Simulation summary

Ga4Al3Sb7 [R3m] by DFT-HSE06 -> calculated bandgap 1.09 eV
NaBeAs [P4/nmm] by DD-PBE0 -> calculated bandgap 2.03 eV
Re3S4SeTe [Cm] by TASK -> calculated bandgap 0.00 eV
FeSi [Pm-3m], at 6 GPa by DFT-HSE06 -> calculated bandgap 0.00 eV [measured: FeSi (phase not stated) at ambient pressure: band gap = 0.05 eV (100 to 170 K, transport gap from intrinsic conductivity, intrinsic conductivity Arrhenius fit)]
Ba2IrH5 [I4mm] by DFT (LDA) -> calculated bandgap 0.36 eV
NiIn2 [Fm-3m], +2% biaxial strain parallel to (001), zero out-of-plane strain by DFT-HSE06 -> calculated bandgap 0.00 eV
Sr2CdS3 [Immm] by DFT-HSE06 -> calculated bandgap 3.01 eV
Mg2GeO4 [Fddd] by HISS -> calculated bandgap 6.05 eV [measured: Mg2GeO4 (spinel, Fd-3m): optical gap = 5.1 eV (film, spectroscopic ellipsometry)]
NaMgAsO4 [I-4], at 20 GPa by SCAN+rVV10 -> calculated bandgap 4.47 eV
GaAlB2P4 [Pm], -1.6% biaxial strain in the (100) plane by PBE0 -> calculated bandgap 1.67 eV
Sn3SSe5 [P3m1], P = 2 GPa by rVV10 (remark: doubtful: the gap is so narrow that the bands may be crossed or inverted) -> calculated bandgap 0.08 eV [measured: Sn3SSe5 (alloy, P-3m1) at ambient pressure: optical gap = 1.41 eV (300 K, piezoreflectance)]
ordered InAs0.625Sb0.375 [R3m] by r2SCAN+D3(BJ)-ATM -> calculated bandgap 0.00 eV
RbBe2F5 [C2], +1.5% [010]/[100] shear strain by PBEsol0 -> calculated bandgap 10.29 eV
Pd3PtSn4 [Pm] by DFT-HSE06 -> calculated bandgap 0.00 eV
PdSiS3 [C2/m], -2.25% [010] uniaxial strain, lateral dimensions fixed by DFT-HSE06 -> calculated bandgap 2.28 eV
ScInN2 [P-3m1] by GW (G₀W₀@HSE06) -> calculated bandgap 1.89 eV
YZnSi [I4_1md] by HISS -> calculated bandgap 0.00 eV
sphalerite-type CdSe, (110) in-plane biaxial strain of -3% by B3PW91 -> calculated bandgap 1.72 eV [measured: unstrained CdSe (zincblende, F-43m): band gap = 1.7 eV (300 K)]
InTaF6 [R-3] by DFT-HSE06 -> calculated bandgap 4.99 eV
Ag2HgCl3I [P1] by DD-r2SCANH -> calculated bandgap 3.60 eV
YNbO4 [P2/c] by DFT (LDA) -> calculated bandgap 3.38 eV [measured: YNbO4 (C2/c): optical gap = 4.3 eV (luminescence excitation spectrum)]
MgScTiCSn [Pmmm], +2.25% uniaxial strain along [010], other dimensions held by HSE03 -> calculated bandgap 0.00 eV
Ti6HfNb2In3 [Cmmm], +2.4% biaxial strain in the (001) plane by HSE12+SOC -> calculated bandgap 0.00 eV
CsRbK2Au2Sb2 [Pm] by vdW-DF3-opt1 -> calculated bandgap 1.02 eV
ZrNb2ReS8 [P3m1], +1.6% biaxial strain in the (0001) plane by HSE06+D3(BJ) -> calculated bandgap 0.00 eV
Cs2Al2Se3S [Pm] by DFT-HSE06 -> calculated bandgap 3.80 eV
Hf2GaBi3 [P-4m2], P = 3 GPa by optB88-vdW -> calculated bandgap 0.00 eV
4H-ZnS [P6_3mc], P = 5 GPa by DFT-HSE06 -> calculated bandgap 3.57 eV [measured: ZnS (4H, P63mc) at ambient pressure: band gap = 3.85 eV]
HfZrSnS6 [Cm], (001) in-plane biaxial strain of +1% by evGW0@PBEsol -> calculated bandgap 1.54 eV
delafossite LaCuO2, (0001) in-plane biaxial strain of -1.2% by DFT-HSE06 -> calculated bandgap 3.93 eV
delafossite CuAlO2 [R-3m], (10-10) in-plane biaxial strain of +1% by DFT-PBEsol -> calculated bandgap 1.81 eV
Zn3S2Se [P-4m2] by DFT-HSE06 -> calculated bandgap 2.87 eV